First-principles data

Ti₆ZnAs₂ [P6̄2m] | r2SCAN+D3(BJ) | V/N 15.7 Å³/atom
NaAgGa₂Se₄ [I4̄] | DFT-HSE06 | V/N 26.0 Å³/atom
Sc2AgGa2 [C2/m] | MACE-MPA-0 (machine-learned potential) | V/N 19.6 Å³/atom
TiSn₃O₈ [Immm] | DFT-r2SCAN | V/N 11.7 Å³/atom
TiTa₂NbMo₄ [R3̄m] | DFT-PBEsol | V/N 16.1 Å³/atom
Cu₂HPS₄ [P1] | SG4 | V/N 16.1 Å³/atom
Ta₃V₃Co₁₀ [Imm2] | DFT-r2SCAN | V/N 12.0 Å³/atom
NbV₂S₆ [Cm] | r2SCAN+D3(BJ) | V/N 18.2 Å³/atom
Sr2Hg3Al [P-6m2] | AM05 | V/N 25.9 Å³/atom
CrB-type NbB [Cmcm] | DFT-r2SCAN | V/N 11.4 Å³/atom [experimental value: volume 11.39 Å³/atom (diffraction)]
Pb₄SnS₅ [I4/m] | PET-OMat-S (machine-learned potential) | V/N 26.6 Å³/atom
YLuZn2P2O2 [P2/m] | DFT-r2SCAN | V/N 16.1 Å³/atom
Pb₃Sn₂Se₂Te₃ [C2/m] | DFT-PBEsol | V/N 30.2 Å³/atom
ordered SrIn₀.₅Ga₁.₅Ag₂ [P4̄m2] | PET-OMat-S (machine-learned potential) | V/N 23.4 Å³/atom
GaBiO4 [Cmmm] | MACE-MPA-0 (machine-learned potential) | V/N 12.4 Å³/atom
SnBr₂ [P3̄m1] | r2SCAN+rVV10 | V/N 33.8 Å³/atom